Crystal & Symmetry & experiment & Functional & Volume per atom [Å^3/atom] \\
\hline
orthorhombic iron tetraboride & Pnnm, No. 58 & volume = 7.28 Å³/atom (diffraction) & PBEsol & 7 \\
trigonal SiH & P$\bar{3}$m1, No. 164 & volume = 17.15 Å³/atom (diffraction) & r²SCAN+rVV10 & 16 \\
orthorhombic RuNi$_{2}$Al$_{3}$ & Cmmm, No. 65 & - & r2SCAN & 12 \\
orthorhombic InGa$_{2}$As$_{3}$ & Imm2, No. 44 & - & SevenNet-l3i5 (machine-learned potential) & 26 \\